Simulation summary

| formula | symmetry | case | measured | functional | heat of formation [eV per atom] |
|---|---|---|---|---|---|
| triclinic Li9Mn4Ti3O16 | P-1, #2 | - | - | r2SCAN meta-GGA | -2.51 |
| hexagonal Zr6BeAs2 | P-62m, #189 | - | - | r2SCAN meta-GGA | -0.78 |
| monoclinic Y5Fe2O12 | C2, #5 | - | - | r2SCAN+U | -3.07 |
| tetragonal K2PdBr4 | P4/mmm, #123 | - | formation enthalpy = -938.1 kJ/mol (298.15 K, National Bureau of Standards selected thermochemical value) | HSEsol | -1.34 |
| monoclinic SbCl3F6 | P2/c, #13 | - | - | r2SCAN+D4 | -1.63 |
| monoclinic B2F4 | P21/c, #14 | - | - | optB86b-vdW | -2.43 |
| monoclinic NaLi(BF4)2 | C2/m, #12 | - | - | DFT (PBE) | -2.95 |
| orthorhombic Fe2Se3 | Cmcm, #63 | - | - | r2SCAN meta-GGA | -0.31 |
| hexagonal MnScO3 | - | - | - | r2SCAN meta-GGA | -2.99 |
| Tl2CN2 | C2/m | - | - | r2SCAN+rVV10 | 0.08 |
| trigonal BaZnO2 | P3221, #154 | - | - | HSE06 hybrid DFT | -2.11 |
| LiIn2AlS5 | P21 | - | - | DFT (PBE) | -0.87 |
| SnNb3S6 | P6322 | - | - | r2SCAN meta-GGA | -1.18 |
| triclinic Li9Fe5O14 | P-1, #2 | - | - | r2SCAN+U | -1.86 |
| monoclinic Ba4HgZnP4 | Cm, #8 | - | - | r2SCAN+rVV10 | -1.04 |
| orthorhombic TlCa2LuO5 | Cmc21, #36 | - | - | r2SCAN meta-GGA | -2.70 |
| orthorhombic CaAg4Si2 | Cmmm, #65 | no spin | - | r2SCAN meta-GGA | -0.19 |
| Rb7Mn2F11 | Cmmm | - | - | r2SCAN+U | -2.92 |
| rhombohedral Na3Ag2Te2I | R-3m, #166 | - | - | r2SCAN+rVV10 | -0.81 |
| monoclinic MnPO4 | C2/c, #15 | - | - | r2SCAN+U+rVV10 | -2.32 |
| rhombohedral Sr2CrRuO6 | R-3, #148 | - | - | PBE+U | -2.40 |
| Ag3Hg(PO4)2 | C2/m | - | - | r2SCAN meta-GGA | -1.34 |
| Ba2Eu2P2O | I4/mmm | - | - | r2SCAN+rVV10 | -1.88 |
| KBa2GdSe4 | Cmcm | - | - | r2SCAN+rVV10 | -2.12 |